LAK gives strontium hafnium zirconium oxide (Sr₃HfZrO₇) [I4mm, tetragonal] a computed band gap E_g of 4.1 eV.

DFT-PBE gives barium hafnium titanium oxide (Ba₃HfTi₂O₉) [Cmmm, orthorhombic] (ε_[100] = +1%, uniaxial) a V/N of 14 A^3/atom.

DFT-PBE predicts that barium lead zirconium oxide (BaPbZr₂O₆) [Pmm2, orthorhombic] (+3% biaxial strain parallel to (001)) has a computed minimum direct band gap of 3.236 eV.

RPBE gives an atomically thin sheet of HfSeO (remark: doubtful) an ionization potential of 3.8 eV.

rev-vdW-DF2 gives molybdenum rhenium telluride (MoReTe₄) [P-6m2, hexagonal] (at p = 3 GPa) a DOS within ~0.2 eV of E_F of 0.625 states/eV per atom and a near-E_F spin polarization of 9.36 %.

DFT (r2SCAN) gives AgSbSe₂ [P4/mmm, tetragonal] (uniaxial strain ∥ [110]: +1.5%, transverse dimensions constant) a mean distance to the closest neighbouring atom of 2.811 Å, a distance from silver to the closest atom in its first coordination shell of 2.811 Å and a longest Ag–X distance (X = first-shell neighbor) of 2.935 Å.

DFT (LDA) gives ordered Hf₀.₅Zr₀.₅N [P-6m2, hexagonal] (under biaxial strain of +1.6% in the (0001) plane, other dimensions fixed) a DOS within ~0.2 eV of E_F of 0.250 states/eV per atom, an energy relative to the unstrained structure of 12.03 meV per atom and an avg. in-plane stress (+ = tension) of 10.76 GPa.

TPSS gives lead aluminum titanium oxide (PbAl₂TiO₆) [P4/mmm, tetragonal] (constrained to the PbAl₂HfO₆ lattice) a computed minimum direct band gap of 1.004 eV.

DFT (LDA) predicts that Li₂SrGeS₄ [I-42m, tetragonal] (+1.6% biaxial strain parallel to (001)) has an ε(0) of 10.

DFT-PBEsol predicts that ordered PbZr₀.₅Ti₀.₅O₃ [I4/m, tetragonal] has a V/N of 13 A^3/atom.

PBE+D3(BJ) predicts that MoReS₃Se [Pm, monoclinic] (+1% biaxial strain parallel to (001)) has a V/N of 18 A^3/atom.

DFT-PBEsol predicts that MnFeGa4O8 [F-43m] (at 9 GPa) (remark: doubtful) has a V/N of 10 A^3/atom.

PBEsol+D3 gives sodium beryllium antimonide (NaBeSb) [P6₃/mmc, hexagonal] (-2.4% biaxial strain parallel to (0001)) an energy relative to the unstrained structure of 13.61 meV per atom and an avg. in-plane stress (+ = tension) of -4.304 GPa.

PBE+D3(BJ) gives Sn₂TiSe₃Te₃ [P3m1, trigonal] a formation energy of -0.4 eV/atom.

In the lab, CdS (P63mc) shows a band gap of 2.42 eV. DFT-PBEsol gives rock-salt CdS [Fm-3m, cubic] (remark: doubtful: the gap is so narrow that the bands may be crossed or inverted) a computed minimum direct band gap of 1.450 eV.

SevenNet-0 (machine-learned potential) gives ordered InP₀.₇₅Sb₀.₂₅ [Amm2, orthorhombic] (uniaxial strain ∥ [010]: +2.4%, transverse dimensions constant) an energy relative to the unstrained structure of 3.390 meV per atom and a uniaxial stress (tension positive) of 1.536 GPa.

PBE+D3(BJ) predicts that NaSnP [P63mc] has a computed minimum direct band gap of 1.241 eV.

MACE-MPA-0 (machine-learned potential) gives vanadium platinum silicide (VPt₂Si₃) [Pmc2₁, orthorhombic] (remark: without LO-TO splitting) a highest-frequency Γ mode without LO–TO splitting of 355 cm-1.

DFT (r2SCAN) predicts that Na3Cl2Br [P-6m2] (+1.5% biaxial strain in the (0001) plane) has an energy relative to the unstrained structure of 0.893 meV per atom and an avg. in-plane stress (+ = tension) of 0.838 GPa.

PET-OMat-S (machine-learned potential) gives the Gd-Y-Pt-Sn compound GdYPt₂Sn₂ [R3m, rhombohedral] an isotropic shear modulus μ (Hill approximation) of 17.67 GPa, a Young's modulus (Voigt–Reuss–Hill average) of 49.65 GPa, a second-order elastic constant C11 of 110.4 GPa, a second-order elastic constant C12 of 74.73 GPa, a second-order elastic constant C13 of 77.87 GPa and a second-order elastic constant C33 of 104.5 GPa.

WC gives cubic perovskite KSnI₃ [Pm-3m, cubic] (constrained to the RbSnI₃ lattice) a computed minimum direct band gap of 0.196 eV.

DFT-PBE gives TiHI [P6₃/mmc, hexagonal] (remark: doubtful) a V/N of 25 A^3/atom.

Experiment gives SrSe (Fm-3m) a zone-centre TO phonon of 141 cm⁻¹. DFT-PBE predicts that NaCl-type SrSe (remark: without LO-TO splitting) has a highest-frequency Γ mode without LO–TO splitting of 128 cm-1.

SevenNet-0 (machine-learned potential) predicts that ordered Mg₀.₂Zn₀.₈O [I-4m2, tetragonal] has a second-order elastic constant C44 of 64.16 GPa, a Poisson's ratio (Voigt–Reuss–Hill average) of 0.361, an isotropic aggregate V_P of 6.015 km/s, an isotropic aggregate V_S of 2.804 km/s and a Θ_D (elastic) of 406.1 K.